formula & space group & system & functional & remark & result & experimental value \\
\hline
BGaNP & Amm2, orthorhombic & - & PET-MAD-S 1.6 (machine-learned potential) & doubtful: it includes the strain energy of another functional's geometry & formation energy per atom 0.1 eV per atom & - \\
4H-Ag & P6_3/mmc, hexagonal & - & MACE-MPA-0 (machine-learned potential) & without LO-TO splitting & highest phonon wavenumber at q = 0 (without LO–TO splitting) 146 cm⁻¹ & - \\
monoclinic CNa2O3 & - & +2.4% biaxial strain in the (001) plane & GGA-PBE & - & E_strain 4.089 meV per atom; average in-plane normal stress (+ tensile, − compressive) 2.430 GPa & - \\
VSn2S2Se4 & C2/m & - & PBE+D3(BJ) & - & N(E) within ~0.2 eV of EF 0.574 states/eV per atom; degree of spin polarisation around EF 57.81 %; maximum spin magnetic moment on a single atom 1.158 μ_B & - \\
Br6Cs5Rb & P-3m1, trigonal & - & SevenNet-0 (machine-learned potential) & - & K0 12 GPa & - \\
cubic SrTiO3 & Pm-3m & on the lattice of BaTiO3 & PET-OMAD-S (machine-learned potential) & - & K0 135 GPa & unstrained SrTiO3 (cubic perovskite, Pm-3m): bulk modulus = 177 GPa (resonant ultrasound spectroscopy) \\
Hf2Mn4VW & R-3m, rhombohedral & on the lattice of Ti2VWMn4 & AM05 & - & N(E) within ~0.2 eV of EF 0.589 states/eV per atom & - \\
C2SiTa & P3m1, trigonal & - & GGA-PBE & - & formation energy per atom 0.0 eV per atom & - \\
SbSe4V & P-6m2, hexagonal & spins ferromagnetic & SCAN & - & magnetization M 0.2 μB per atom & - \\
PdTh & Pnma, orthorhombic & +1.5% biaxial strain in the (001) plane & SevenNet-0 (machine-learned potential) & - & volume 25 Å³/atom & unstrained PdTh (Pnma): volume = 24.25 Å³/atom (diffraction) \\
CoNa2O4Ru & C2/m, monoclinic & +0.8% biaxial strain in the (100) plane & PET-OMat-S (machine-learned potential) & - & volume 11 Å³/atom & - \\
ScGaAlN3 & Cmmm & - & GGA-PBE & - & calculated energy gap 0.4 eV & - \\
CdHgS2 & R3m & - & GGA-PBEsol & - & formation energy per atom -0.4 eV per atom & - \\
BiPtY & F-43m, cubic & -0.8% uniaxial strain along [001] & PW91 & - & volume 26 Å³/atom & - \\
Br4Ge & P2_1/c, monoclinic & +4.5% biaxial strain in the (001) plane, other dimensions held & HSE06@PBE & - & calculated energy gap 4.2 eV & - \\
Ag3Au3Sb2 & R3m, rhombohedral & at 4 GPa & GGA-PBEsol & - & cell length a 4.702 angstrom; c-axis length 23.01 angstrom; volumetric mass density 13.09 g/cc; mean nearest-neighbor separation 2.859 angstrom; minimum distance from Ag to its nearest neighbors 2.833 angstrom; maximum distance from Ag to its first-shell neighbors 3.328 angstrom & - \\
GaInN2 & P4/mmm & at 3 GPa & MS2 & doubtful & N(E) within ~0.2 eV of EF 0.077 states/eV per atom & - \\
ordered Sc0.5In0.5N & R-3m, rhombohedral & -1.5% uniaxial strain along [0001] & GGA-PBEsol & - & static dielectric constant ε0 41 & - \\
MgPb3 & Pm-3m, cubic & - & GGA-PBE & without LO-TO splitting & highest phonon wavenumber at q = 0 (without LO–TO splitting) 109 cm⁻¹ & - \\
O6PbSrTi2 & I4mm, tetragonal & - & SevenNet-0 (machine-learned potential) & - & K0 66 GPa & - \\
ordered Hf0.5Zr0.5SiO4 & P2, monoclinic & - & GGA-PBEsol & - & volume 10 Å³/atom & - \\
NbO10SbTa2 & Pm, monoclinic & -1% uniaxial strain along [100] & PET-OMAD-S (machine-learned potential) & - & E_strain 2.284 meV per atom; stress along the uniaxial loading direction (positive for tension) -5.370 GPa & - \\
ordered MoS1.5Se0.5 & P3m1, trigonal & +1.5% biaxial strain in the (0001) plane & PBE0@PBE & - & calculated lowest direct bandgap 2.431 eV & - \\
LiLu4S8Sc & F-43m, cubic & on the lattice of LiLu4AlS8 & GGA-PBEsol & - & mean nearest-neighbor separation 2.463 angstrom; average of the 4 shortest interatomic distances from the Sc site 2.425 angstrom & - \\